compound; symmetry; theory; result; experiment
Sn2ZnBeAs4(001) slab; I-42m; r2SCAN+rVV10; surface energy per unit area 1.00 J m-2; -
CrAl3Mg2S8; R-3m; r2SCAN; "elastic shear modulus 39 GPa; modulus of elasticity in tension 103 GPa"; -
Rh2CaO4; Pnma; AMSET without the carriers' screening of phonons (r2SCAN's bands fitted to HSE06's, with spin-orbit coupling); "AMSET electron drift mobility at T = 900 K 3 cm²/(V s); peak n-type thermoelectric power factor S²σ at 900 K from AMSET 4.9 μW/(cm K²); thermoelectric power from AMSET for 10¹⁹ electrons/cm³ at 900 K -498 uV/K; zT_max (n-type, 900 K, assumed κ_lat) 0.36; AMSET electron mobility along the second-best axis at 900 K 3 cm²/(V s); inverse electron lifetime due to polar phonons in the impurity-free crystal at 900 K 274.1 per ps"; -
AlBa3P3; Cmce; r2SCAN; volume 30.7 Å³/atom; volume 30.23 Å³/atom (200 K, diffraction)